Simulation summary

Ca4Cd (#2) / HSE06 / average volume per atom 38.0 Å3/atom
Mg6RhAg (I4/mmm) / PET-OMat-S (machine-learned potential) / E_form -0.21 eV per atom
SrLaAg2Sb2 (#164) / HSE06 / elastic tensor component C33 56.39 GPa / elastic tensor component C44 28.65 GPa / ν_VRH 0.265 / polycrystalline P-wave velocity 3.689 km s⁻¹ / speed of sound (shear waves, polycrystal) 2.085 km s⁻¹ / elastic Debye temperature θD 227.6 K
ZnO (R3m), +3% uniaxial strain along [0001] / PBEsol (remark: without LO-TO splitting) / ω_max(Γ) 537 1/cm; vs measured: unstrained ZnO (P63mc): highest zone-centre phonon 551.7 cm⁻¹ (single crystal, 10 K, inelastic neutron scattering)
MoHf2S6 (R-3) / rVV10 / DOS within ~0.2 eV of EF 0.398 states/eV per atom / spin polarisation near the Fermi level 94.45 % / shear modulus (VRH average) 25.83 GPa / VRH-averaged elastic modulus E 64.04 GPa / elastic tensor component C11 126.4 GPa / elastic tensor component C12 26.71 GPa
BaMgO2 (#129) / PBEsol (remark: without LO-TO splitting) / ω_max(Γ) 548 1/cm
Al4As3Sb (#25) / LDA (remark: doubtful) / directional harmonic mean hole mass ⟨1/mh*⟩⁻¹ 0.360 m_e
Sn2GeSi (P3m1) / GFN1-xTB (tight binding) (remark: without LO-TO splitting) / ω_max(Γ) 416 1/cm